r²SCAN+rVV10 gives InGe2SbTe5 (space group P3m1) a mass per unit volume of 6.39 g/cm^3, an E_compound − E_competing phases of 37 meV/atom and an E_coh of 3.05 eV per atom. Measurements on InGe2SbTe5 (trigonal, P-3m1) find a density of 6.4356 g/cm³ (X-ray density from lattice parameters).

r²SCAN predicts that MnF2 (manganese(II) fluoride) (space group Fm-3m) has a volume of 11 A^3/atom. As measured, MnF2 (P42/mnm) has a volume of 13.11 Å³/atom (diffraction).

r²SCAN gives Mg15Si (space group P-6m2) a heat of formation of 0.0 eV per atom.

r²SCAN+rVV10 predicts that La2AuIn3 (space group Pmm2) has a heat of formation of -0.7 eV per atom.

r²SCAN+U, scaled to measurement gives MgSnTeO6 (space group P-31c) a Mn²⁺ emission energy (r2SCAN+U) of 2.16 eV.

r²SCAN gives YPt2Sn (space group P6_3/mmc) a volume of 20 A^3/atom.

the RPA on formation and cohesion (on r²SCAN's orbitals) gives rock salt chromium nitride (space group Fm-3m) a compound formation energy from RPA total energies of -0.63 eV per atom and a cohesive energy E_coh from ACFDT-RPA of 4.83 eV per atom. Measurements on it find a formation enthalpy of -117.2 kJ/mol (298 K) and a cohesive energy of 5.15 eV per atom (rock-salt).

HSE06 predicts that NiAsO3 (space group P1) has a volume of 12 A^3/atom.

r²SCAN gives Pr2Sn2O7 (space group Fd-3m) a depth of the in-gap state of the self-trapped hole of 1.42 eV and an E_ST (hole) of 0.43 eV.

r²SCAN gives Sc2Fe3Ir (space group R-3m) a max. atomic moment of 2.75 μB, a μ_0M_s of 0.84 T, a magnitude of the spin polarisation of the Fermi-level density of states of 29 % and an energetic preference for ferromagnetism over the lowest-lying alternative ordering of 176 meV per magnetic atom.

HSE06 predicts that AgCu2SbS4 (space group I-42m) has a computed minimum direct band gap of 0.71 eV and a computed band gap with SOC of 0.71 eV.

r²SCAN predicts that Ta2NbRe (space group Fm-3m) has an incompressibility of 244 GPa.

r²SCAN with spin-orbit coupling predicts that Ag40BiSb7S32 (space group Cm) has a r2SCAN spin splitting at the valence band maximum of 39 meV, a conduction-band-edge spin splitting calculated with r²SCAN of 0.000 meV, a r²SCAN linear spin-splitting constant α_CBM of 0.14 eV Å, a Rashba contribution to the spin texture at the conduction band edge (r2SCAN) of 79 % and a proportion of conduction band edge spin polarization along one axis, r2SCAN meta-GGA of 89 %.

r²SCAN gives V3C (space group Cmcm) a shear elastic modulus of 145 GPa and an elastic modulus (E) of 366 GPa.

r²SCAN gives YMnSn2 (space group C2/m) a heat of formation of -0.3 eV per atom.

r²SCAN+rVV10 predicts that Rb2LiTbCl6 (space group Fm-3m) has a volume of 27 A^3/atom.